{"formula": "MoIrGe2", "sg": "P21", "case": "-1.6% biaxial strain in the (001) plane", "xc": "MACE-MPA-0 (machine-learned potential)", "volume [Å³/atom]": 15.0}
{"formula": "ThSbTe", "sg": "P4/nmm, tetragonal", "xc": "optB88-vdW", "remark": "doubtful: it includes the strain energy of another functional's geometry", "energy of formation [eV/atom]": -1.07}
{"formula": "Mo3ReS8", "sg": "P-6m2", "case": "-3.6% biaxial strain in the (0001) plane, other dimensions held", "xc": "rev-vdW-DF2", "density of states within about 0.4 eV of the Fermi level [states/eV per atom]": 0.216}
{"formula": "LaYBr3Cl3", "sg": "P-6, hexagonal", "case": "under biaxial strain of +0.75% in the (0001) plane", "xc": "r2SCAN", "computed band gap [eV]": 3.88}
{"formula": "scandium aluminate", "sg": "R32, rhombohedral", "case": "under biaxial strain of +0.75% in the (10-10) plane", "xc": "PET-OMAD-S (machine-learned potential)", "energy relative to the unstrained cell [meV/atom]": 1.269, "mean in-plane stress, positive in tension [GPa]": 2.648}
{"formula": "copper(II) selenide", "sg": "P42/mmc, tetragonal", "measured": "CuSe (P63/mmc): volume = 19.31 Å³/atom (diffraction)", "xc": "PBE+U", "volume [Å³/atom]": 21.8}
{"formula": "ZnCdSn4O6", "sg": "Cm, monoclinic", "xc": "PBE", "energy of formation [eV/atom]": -1.20}
{"formula": "Mg2CdPI2Cl", "sg": "P4/mmm", "case": "+1% uniaxial strain along [001]", "xc": "PBE", "lattice constant a [Å]": 5.670, "lattice constant c [Å]": 5.909, "density [g/cm³]": 4.207, "mean distance to the nearest neighbour [Å]": 2.835, "shortest distance from Cl to its first shell of neighbours [Å]": 2.835, "longest distance from Cl to its first shell of neighbours [Å]": 2.835}